GGA-PBEsol run on orthorhombic GeTi2O6 in C222, no. 21 finished: volume = 19 Å³/atom
LDA run on Hf4Al2CN in P-3m1 finished: volume = 15 Å³/atom
GGA-PBEsol run on tetragonal LaIrGe in I41md, no. 109, -0.8% uniaxial strain along [001] finished: volume = 22 Å³/atom
GGA-PBE run on orthorhombic KNi2P4 in Fddd, no. 70 finished: volume = 17 Å³/atom
AM05 run on GaAl3P2As2 in R3m finished: volume = 22 Å³/atom
RPBE run on Li2AgBi in Fm-3m finished: volume = 20 Å³/atom; vs lab value: Li2AgBi (F-43m): volume 19.10 Å³/atom (diffraction)
LDA run on orthorhombic Cd2ZnS2Se in Imm2, no. 44 finished: volume = 23 Å³/atom
r²SCAN run on ZnO in F-43m finished: volume = 12 Å³/atom; vs lab value: ZnO (P63mc): volume 11.90 Å³/atom (293 K, diffraction)
GGA-PBEsol run on monoclinic Fe2CoNiB4 in Pm, no. 6, -1% biaxial strain in the (100) plane finished: volume = 8 Å³/atom
MACE-MPA-0 (machine-learned potential) run on Co6GaAl in P4/mmm, at 1.5 GPa finished: volume = 11 Å³/atom
SevenNet-l3i5 (machine-learned potential) run on trigonal TiCrSb2 in P-3m1, no. 164 finished: volume = 21 Å³/atom
GGA-PBEsol run on trigonal Mo3RuCN3 in P3m1, no. 156 finished: volume = 10 Å³/atom
GGA-PBE run on hexagonal Rh6PbGe in P-6m2, no. 187 finished: volume = 15 Å³/atom
GFN1-xTB (tight binding) run on trigonal Ge2SiC in P3m1, no. 156, at 16 GPa finished: volume = 16 Å³/atom
LDA run on epsilon-InSe finished: volume = 28 Å³/atom
r²SCAN run on cubic La2TiNiO6 in Fm-3m, no. 225 finished: volume = 12 Å³/atom
PET-MAD-S 1.6 (machine-learned potential) run on KGaSe2 in I-42d, +0.8% biaxial strain in the (001) plane finished: volume = 29 Å³/atom
GGA-PBE run on hexagonal ScVPSb in P63mc, no. 186, at 15 GPa finished: volume = 17 Å³/atom
r²SCAN run on RuRh in C2, at 8 GPa finished: volume = 13 Å³/atom
SevenNet-l3i5 (machine-learned potential) run on CoPtPdNi in Cmmm finished: volume = 14 Å³/atom
PET-MAD-S 1.6+D3(BJ) (machine-learned potential) run on monoclinic ScIn2GaN4 in Cm, no. 8 finished: volume = 14 Å³/atom
GGA-PBEsol run on L12 NbRu3 finished: volume = 14 Å³/atom
rev-vdW-DF2 run on trigonal Mo4SSeTe6 in P3m1, no. 156, +1% biaxial strain in the (10-10) plane finished: volume = 24 Å³/atom
EAM (force field) run on TaWCo6 in P4/mmm, -2.4% biaxial strain in the (001) plane finished: volume = 12 Å³/atom
Stillinger-Weber (force field) run on orthorhombic HgCd2S2Se in Imm2, no. 44 finished: volume = 26 Å³/atom
rev-vdW-DF2 run on TaWMoN3 in R3 finished: volume = 10 Å³/atom
GGA-PBE run on Sn3Ge3N8 in R3, -0.8% biaxial strain in the (0001) plane finished: volume = 13 Å³/atom
GGA-PBEsol run on rhombohedral K2NbBiO6 in R3, no. 146 finished: volume = 16 Å³/atom
GGA-PBEsol run on NiAgCu in P3m1 finished: volume = 13 Å³/atom
PET-OMAD-S (machine-learned potential) run on rhombohedral Hf2Zr3N5 in R-3m, no. 166, +0.5% uniaxial strain along [010] finished: volume = 12 Å³/atom
GGA-PBEsol run on rock-salt PbTe finished: volume = 33 Å³/atom; vs lab value: volume 33.60 Å³/atom (diffraction)
GGA-PBEsol run on alpha-CsReO4 finished: volume = 21 Å³/atom